Task: estimate the PBEsol result for tetragonal NiPdSi (P4/nmm, no. 129).
Answer: enthalpy of formation -0.73 eV atom⁻¹

Q: What does PBEsol give for trigonal LuBaP2O8 (P-3m1, no. 164)?
A: The density ρ is 4.482 g cm⁻³, the mean NN distance is 1.701 Å, the length of lattice vector a is 5.344 Å, the unit-cell parameter c is 7.523 Å and the avg. NN distance at the Lu site (6 neighbors) is 2.166 Å.

Task: estimate the PBEsol result for hexagonal copper aluminum disulfide (P6_3/mmc, no. 194).
Answer: cell volume per atom 18.2 Å^3/atom
Experimentally, CuAlS2 (I-42d) has a volume of 18.38 Å³/atom (diffraction).

Q: What does rVV10 give for C8H22N2O20 (P-1) (at 4.5 GPa) (remark: doubtful)?
A: The directionally averaged hole effective mass (harmonic mean) is 2.442 mₑ.

Task: estimate the r2SCAN result for tetragonal PbAg2BeS4 (I-42m, no. 121).
Answer: enthalpy of formation -0.40 eV atom⁻¹

Task: estimate the HSE06 result for In3AlO (Pm-3m) (on the lattice of Sc3AlO).
Answer: N(E) within ~0.2 eV of E_F 0.340 states/eV per atom

Q: What does HISS give for TaTi2SiC4 (P3m1) (-1.5% biaxial strain in the (10-10) plane)?
A: The cell volume per atom is 12.2 Å^3/atom.

Q: What does r²SCAN+D3(BJ) give for tetragonal copper(I) perrhenate (I4_1cd, no. 110)?
A: The cell volume per atom is 14.6 Å^3/atom.

Q: What does r2SCAN give for Pd2CoNiSb8 (P-1) (+1.5% biaxial strain in the (001) plane)?
A: The calculated band gap E_g is 0.00 eV.

Q: What does HISS give for triclinic C10H12N4O5Se (P1, no. 1) (remark: doubtful)?
A: The directionally averaged hole effective mass (harmonic mean) is 5.525 mₑ.

Task: estimate the HSE06 result for monoclinic InCdRbI4Br2 (C2, no. 5) (+1.5% biaxial strain in the (001) plane).
Answer: length of lattice vector a 7.433 Å, lattice constant b 13.38 Å, unit-cell parameter c 7.945 Å, density ρ 4.132 g cm⁻³, mean NN distance 2.911 Å and shortest I–neighbor distance in the first coordination shell 2.921 Å

Q: What does MACE-MPA-0+D3(BJ) (machine-learned potential) give for monoclinic UNa2O3 (C2/m, no. 12) (remark: without LO-TO splitting)?
A: The highest optical phonon frequency at Γ is 482 1/cm.

Task: estimate the PBEsol result for tetragonal MnHgSeTe (P-4m2, no. 115) (remark: not the ground state).
Answer: cell volume per atom 29.2 Å^3/atom

Q: What does PBEsol+U+SOC give for CuAl3P2S2 (P-4m2) (remark: without LO-TO splitting)?
A: The highest optical phonon frequency at Γ is 481 1/cm.

Q: What does r2SCAN give for tetragonal FeMnCeGe2 (I-4m2, no. 119)?
A: The largest atomic spin magnetic moment is 3.608 μB.

Q: What does PBEsol give for trigonal NiSr2F6 (P-3m1, no. 164)?
A: The cell volume per atom is 12.4 Å^3/atom.

Task: estimate the r2SCAN result for monoclinic C4H6P10 (P2_1/c, no. 14) (remark: doubtful: it includes the strain energy of another functional's geometry).
Answer: enthalpy of formation 0.28 eV atom⁻¹

Q: What does PBEsol give for rhombohedral BiInKCs (R3m, no. 160) (at 2 GPa)?
A: The directionally averaged hole effective mass (harmonic mean) is 0.632 mₑ.

Q: What does r²SCAN+D3(BJ) give for triclinic TiZrHf4S2Se10 (P1, no. 1) (+2% biaxial strain in the (001) plane)?
A: The total energy per atom referenced to zero strain is 4.810 meV per atom and the mean in-plane stress σ_∥ (positive = tensile) is 1.608 GPa.

Task: estimate the GAM result for Cu6SbSn (P-6m2).
Answer: enthalpy of formation -0.07 eV atom⁻¹

Task: estimate the r2SCAN result for orthorhombic Cu2Ti (Cmcm, no. 63).
Answer: net magnetization 0.36 μB per atom

Q: What does r2SCAN give for NiAl3 (Pmmm) (+1.6% biaxial strain in the (001) plane, other dimensions held)?
A: The N(E) within ~0.2 eV of E_F is 0.393 states/eV per atom, the mean carrier speed at the Fermi energy is 7.746 10⁵ m/s, the total energy per atom referenced to zero strain is 5.504 meV per atom and the mean in-plane stress σ_∥ (positive = tensile) is 3.898 GPa.

Task: estimate the vdW-DF-C09 result for cubic GaLuO3 (Pm-3m, no. 221).
Answer: bulk modulus B 198 GPa

Q: What does rev-vdW-DF2 give for monoclinic C16H6S6 (C2/c, no. 15) (at 2 GPa)?
A: The calculated band gap E_g is 1.27 eV.